Crystal  Symmetry  Case  Functional  Remark  Result  experiment
half-Heusler LiZnAs  -  neutral As vacancy, periodic cell with 48 atoms  HSE  doubtful  calculated widest band gap in the vicinity of the Fermi level 1.349 eV; net magnetic moment of the simulation cell (spin only) 0.999 μB  undoped LiZnAs (F-43m): band gap = 1.51 eV (300 K, optical absorption edge)
Cu2ZnGeTe4  I-4  -  HISS  doubtful  calculated widest band gap in the vicinity of the Fermi level 0.778 eV  -
TlBr₂I  P6₃/mmc, No. 194  substitutional S impurity at the I site, substituted fraction x = 1/8  SCAN+rVV10  -  calculated widest band gap in the vicinity of the Fermi level 1.336 eV; calculated occupied-unoccupied gap 0.000 eV  -
GaB₄P₅  Imm2, No. 44  substitutional Al impurity at the B site (site 1 of 2), substituted fraction x = 1/12  GFN1-xTB (tight binding)  -  calculated widest band gap in the vicinity of the Fermi level 0.835 eV; calculated occupied-unoccupied gap 0.835 eV  -
ScAlO₃ perovskite  -  substitutional Pb impurity at the Sc site, substituted fraction x = 1/8  HSE  -  calculated widest band gap in the vicinity of the Fermi level 2.998 eV; calculated occupied-unoccupied gap 1.098 eV; net magnetic moment of the simulation cell (spin only) 1 μB; largest atomic spin magnetic moment 0.331 μB  -
SnSCNF  Pnma, No. 62  neutral S vacancy, periodic cell with 40 atoms  HSE12+SOC  -  calculated widest band gap in the vicinity of the Fermi level 3.978 eV; calculated occupied-unoccupied gap 3.978 eV  -
Hf₃ZrS₇Se  P3m1, No. 156  -  HSE06+D3(BJ)  -  calculated widest band gap in the vicinity of the Fermi level 1.225 eV; calculated occupied-unoccupied gap 1.225 eV  -
beta-TaNO  P2₁/c, No. 14  substitutional Sc impurity at the Ta site, substituted fraction x = 1/8  GGA-PBEsol  -  calculated widest band gap in the vicinity of the Fermi level 1.840 eV; calculated occupied-unoccupied gap 0.000 eV  undoped TaNO (P21/c): band gap = 2.4 eV
thoreaulite (Ta₂SnO₆)  -  substitutional Bi impurity at the Sn site, substituted fraction x = 1/4  HSE  -  calculated widest band gap in the vicinity of the Fermi level 3.016 eV; calculated occupied-unoccupied gap 0.000 eV  -
Cs₂AcLaS₄  P2/m, No. 10  neutral Ac vacancy, periodic cell with 32 atoms  RS-DDH  -  calculated widest band gap in the vicinity of the Fermi level 2.458 eV; calculated occupied-unoccupied gap 0.939 eV; net magnetic moment of the simulation cell (spin only) 3 μB; largest atomic spin magnetic moment 0.354 μB  -
Ga₃AlP₂As₂  Fmm2, No. 42  substitutional Si impurity at the P site, substituted fraction x = 1/8  GGA-PBEsol  -  calculated widest band gap in the vicinity of the Fermi level 0.915 eV; calculated occupied-unoccupied gap 0.000 eV  -
Ga₆P₂As₃Sb  Pm, No. 6  substitutional Si impurity at the Ga site (next to 1 As and 3 P), substituted fraction x = 1/12  HSE  -  calculated widest band gap in the vicinity of the Fermi level 0.522 eV; calculated occupied-unoccupied gap 0.000 eV  -
chalcopyrite CuAlSe₂  -  substitutional Te impurity at the Al site, 10% Te-doped  PBEsol+D3(BJ)  -  calculated widest band gap in the vicinity of the Fermi level 0.693 eV; calculated occupied-unoccupied gap 0.124 eV  undoped CuAlSe2 (chalcopyrite, I-42d): band gap = 2.65 eV (110 K)
In₅GaTeSe₅  P3m1, No. 156  neutral H interstitial, periodic cell with 36 atoms  r²SCAN+D3(BJ)  -  calculated widest band gap in the vicinity of the Fermi level 0.696 eV; calculated occupied-unoccupied gap 0.000 eV  -
double perovskite Sr2AlTaO6  Fm-3m  Pt substituting for Al, 1 in 4  HSE  -  calculated widest band gap in the vicinity of the Fermi level 2.387 eV; calculated occupied-unoccupied gap 0.000 eV  -
AgCd₂InS₄  I4̄2m, No. 121  -  vdW-DF-cx  -  calculated widest band gap in the vicinity of the Fermi level 0.615 eV; calculated occupied-unoccupied gap 0.615 eV  -
CaZr₂TeO₈  Cmmm, No. 65  substitutional P impurity at the O site (next to 1 Ca, 1 Te and 1 Zr), substituted fraction x = 1/16  DD-RSH-CAM  -  calculated widest band gap in the vicinity of the Fermi level 3.192 eV; calculated occupied-unoccupied gap 3.192 eV; net magnetic moment of the simulation cell (spin only) 1 μB; largest atomic spin magnetic moment 0.198 μB  -
VGeO₄  I4̄, No. 82  neutral vanadium vacancy, periodic cell with 30 atoms  GGA-PBEsol  -  calculated widest band gap in the vicinity of the Fermi level 0.870 eV; calculated occupied-unoccupied gap 0.870 eV  -
ZrW₂O₈  -  substitutional N impurity at the O site (1-fold site) in a sheet, substituted fraction x = 1/24  HSE  -  calculated widest band gap in the vicinity of the Fermi level 2.111 eV; calculated occupied-unoccupied gap 2.111 eV; net magnetic moment of the simulation cell (spin only) 1 μB; largest atomic spin magnetic moment 0.604 μB  -
InGa₅P₅As  Cm, No. 8  substitutional Se impurity at the P site (site 5 of 5), substituted fraction x = 1/15  r²SCAN  -  calculated widest band gap in the vicinity of the Fermi level 0.605 eV; calculated occupied-unoccupied gap 0.000 eV  -
Ca₂Al₂O₅  Ima2, No. 46  substitutional Mo impurity at the Al site (6-fold site), substituted fraction x = 1/8  GGA-PBEsol  doubtful  calculated widest band gap in the vicinity of the Fermi level 2.303 eV  -
K₃InCl₆  R3̄, No. 148  neutral K vacancy (site 2 of 2), periodic cell with 30 atoms  DD-RSH-CAM  -  calculated widest band gap in the vicinity of the Fermi level 5.783 eV; calculated occupied-unoccupied gap 1.076 eV; net magnetic moment of the simulation cell (spin only) 1 μB; largest atomic spin magnetic moment 0.290 μB  -
ordered Mg₀.₂₅Zn₀.₇₅O  Pmc2₁, No. 26  substitutional S impurity at the O site (site 3 of 4), substituted fraction x = 1/16  r²SCAN  -  calculated widest band gap in the vicinity of the Fermi level 1.481 eV; calculated occupied-unoccupied gap 1.481 eV  Mg0.25Zn0.75O (alloy, P63mc): band gap = 3.83 eV (film, optical absorption)
BaAl₂O₄  P6₃22, No. 182  -  DD-RSH-CAM  -  calculated widest band gap in the vicinity of the Fermi level 7.822 eV; calculated occupied-unoccupied gap 7.822 eV  BaAl2O4 (P63): optical gap = 6.5 eV (roughly, at 10 K, by ultraviolet excitation spectroscopy, on a powder)
NaBaScSi₂O₇  P2₁/m, No. 11  -  revPBE0  -  calculated widest band gap in the vicinity of the Fermi level 7.208 eV; calculated occupied-unoccupied gap 7.208 eV  -
SrPbHf₂O₆  Amm2, No. 38  substitutional Sn impurity at the Pb site, substituted fraction x = 1/4  HSE  -  calculated widest band gap in the vicinity of the Fermi level 4.254 eV; calculated occupied-unoccupied gap 4.254 eV  -
Ca₂MgS₃  P3̄m1, No. 164  substitutional Sb impurity at the Mg site, substituted fraction x = 1/4  HSE  -  calculated widest band gap in the vicinity of the Fermi level 2.104 eV; calculated occupied-unoccupied gap 0.000 eV  -
Ga₂AlN₃  Cc, No. 9  -  r²SCAN  -  calculated widest band gap in the vicinity of the Fermi level 3.147 eV; calculated occupied-unoccupied gap 3.147 eV  Ga2AlN3 (alloy, P63mc): band gap = 4.09 eV (film, photoluminescence peak)
ordered Sn₀.₂₅Ge₀.₇₅O₂  Pmmm, No. 47  substitutional P impurity at the O site (site 3 of 4), substituted fraction x = 1/32  HSE  -  calculated widest band gap in the vicinity of the Fermi level 1.224 eV; calculated occupied-unoccupied gap 0.000 eV  -
wurtzite-derived Zn₃WN₄  -  -  r²SCAN  -  calculated widest band gap in the vicinity of the Fermi level 2.989 eV; calculated occupied-unoccupied gap 2.989 eV  band gap = 4.0 eV (powder, diffuse reflectance)
HfTiSSe₃  -  neutral Ti vacancy in a sheet, periodic cell with 36 atoms  r²SCAN  -  calculated widest band gap in the vicinity of the Fermi level 0.676 eV; calculated occupied-unoccupied gap 0.676 eV  -
SnSi7  P2/m  -  HSE  -  calculated widest band gap in the vicinity of the Fermi level 0.840 eV; calculated occupied-unoccupied gap 0.840 eV  -